Computed values

## zincblende aluminium arsenide (F-43m), +1.2% shear strain between [001] and [110]
LDA results
theoretical band gap: 1.31 eV
experiment: unstrained AlAs (F-43m): band gap 2.16 eV

## In2AlGaPAs3 (Cm)
LDA results
volume: 24.1 A^3/atom

## ordered Sc0.5Al0.25Ga0.25N (R3m)
CAM-B3LYP results
theoretical smallest direct gap: 6.044 eV

## Sr2SH2 (I4/mmm)
N12 results
me*: 0.48 m0

## CsLi2BiBr6 (R-3), -0.5% biaxial strain in the (10-10) plane
PBEsol results
theoretical smallest direct gap: 3.382 eV

## KNa2CuO2 (I4/mmm)
SevenNet-l3i5 (machine-learned potential) results
E_form: -1.13 eV atom⁻¹

## TiTe3 (P21/m), at 8 GPa
r²SCAN+D3(BJ) results
volume: 23.6 A^3/atom

## Zr2Pd2LiAg (Amm2)
r2SCAN results
unit cell dimension a: 4.911 Å
unit-cell edge length b: 4.929 Å
unit cell dimension c: 8.744 Å
density: 8.004 g/cm3
average nearest-neighbor distance ⟨dNN⟩: 2.768 Å

## ordered Ge0.3Si0.7 (R3m)
LDA results
theoretical band gap: 0.41 eV
experiment: Ge0.3Si0.7 (alloy, amorphous): optical gap 1.55 eV (film, hydrogenated (a-Si1-xGex:H), glow discharge)

## Sr2Fe2OSe2F2 (I4/mmm), at 8 GPa
PBEsol results
largest local magnetic moment (spin contribution): 2.319 μ_B

## Ni3Sn (P63/mmc), -2.4% uniaxial strain along [1-100]
r2SCAN results
unit cell dimension c: 4.230 Å
density: 9.860 g/cm3
average nearest-neighbor distance ⟨dNN⟩: 2.506 Å
minimum first-shell distance around Sn: 2.580 Å
longest center-to-vertex distance in the Sn coordination polyhedron: 2.648 Å
average transverse strain: 0.735 %
experiment: unstrained Ni3Sn (Mg3Cd type (D0_19), low-temperature form, P63/mmc): a = 5.286, c = 4.242 Å

## C2INO (P-1)
TASK results
remark: doubtful
me*: 6.33 m0